First-principles data

Within DFT-PBEsol, VWAgPt (#47) is found to have a volume of 14.8 A^3/atom.
Zr3S5Te (#156) ([11-20] axis strained uniaxially by -1.5%) was studied in BEEF-vdW, where its volume equals 25.8 A^3/atom.
Within BEEF-vdW, Cs2HgBr (#63) is found to have a volume of 56.0 A^3/atom.
TaMn4Ru (#216) (biaxially strained by +2% in the (111) plane) was studied in rVV10, where its volume equals 12.9 A^3/atom.
Zn2HgS3 (#24) was studied in MACE-MPA-0 (machine-learned potential), where its volume equals 20.1 A^3/atom.
ordered HgSe0.5Te0.5 (#156) was studied in SG4, where its volume equals 31.8 A^3/atom.
Within PET-OMat-S (machine-learned potential), Rb2LiTlCl6 (#225) is found to have a volume of 28.5 A^3/atom.
TaWAs2 (#44) was studied in PET-OMAD-S (machine-learned potential), where its volume equals 16.5 A^3/atom.
Within SG4, ZnTiN2 (I-42d) (+4.5% biaxial strain in the (001) plane) is found to have a volume of 12.1 A^3/atom.
Fr2CuAgTiSe4 (C222) was studied in PET-MAD-S 1.6+D3(BJ) (machine-learned potential), where its volume equals 29.7 A^3/atom.
ordered In0.25Ga0.75P0.5Sb0.5 (#160) was studied in DFT (r2SCAN), where its volume equals 25.8 A^3/atom.
Ag2NiSn (#123) was studied in MACE-MPA-0 (machine-learned potential), where its volume equals 17.2 A^3/atom.
BaSrPdZn (#160) was studied in DFT (r2SCAN), where its volume equals 35.7 A^3/atom.
Within MACE-MPA-0 (machine-learned potential), AgCuGa2O4 (P-6m2) (at 3 GPa) is found to have a volume of 11.7 A^3/atom.
Within DFT (r2SCAN), Li2AlGaI8 (C2) (+0.75% uniaxial strain along [001]) is found to have a volume of 41.5 A^3/atom.
Ta2AuSi (#123) was studied in rSCAN, where its volume equals 16.2 A^3/atom.
Within DFT (r2SCAN), MgScIrRh (#216) is found to have a volume of 15.7 A^3/atom.
Within rVV10, SnSTe (#187) is found to have a volume of 27.6 A^3/atom.
Within DFT-PBEsol, CaAg2Ge2 (#139) ([110] axis strained uniaxially by +1%) is found to have a volume of 19.9 A^3/atom. Experiment gives unstrained CaAg2Ge2 (I4/mmm) a volume of 20.49 Å³/atom (diffraction).
PtIr2 (#164) was studied in optB88-vdW, where its volume equals 15.0 A^3/atom.
Sc4PdHg (P4/mmm) was studied in DFT-PBEsol, where its volume equals 20.9 A^3/atom.
Within PET-OMat-S (machine-learned potential), SrZrAg2 (#123) is found to have a volume of 24.7 A^3/atom.
SrEuCu2As2 (#164) was studied in hybrid DFT (HSE06), where its volume equals 22.3 A^3/atom.
Within DFT-PBEsol, KCuC2 (#131) is found to have a volume of 22.2 A^3/atom. In the lab, KCuC2 (P42/mmc) shows a volume of 22.92 Å³/atom (diffraction).
Within DFT (r2SCAN), ordered Si0.5Sn0.5 (#8) (external pressure of 3 GPa) is found to have a volume of 25.8 A^3/atom.
YGaAl2N4 (#8) was studied in DFT (r2SCAN), where its volume equals 12.5 A^3/atom.
ZrIr2Zn (P4/mmm) (-1.5% biaxial strain in the (110) plane) was studied in DFT-PBEsol, where its volume equals 15.0 A^3/atom.
ScLaPt2Al2 (#164) (external pressure of 4 GPa) was studied in r2SCAN+SOC, where its volume equals 19.5 A^3/atom.
CaAg2SiSeS3 (#1) was studied in TM (remark: doubtful: it relaxed to a cell whose proportions differ from the given one's by over 8%), where its volume equals 21.3 A^3/atom.
Ti4GaGe (#187) was studied in hybrid DFT (HSE06), where its volume equals 15.7 A^3/atom.
Within DFT (r2SCAN), InAlBAs3 (#8) is found to have a volume of 21.1 A^3/atom.
InGa3P2Bi2 (Amm2) was studied in DFT-PBEsol, where its volume equals 26.8 A^3/atom.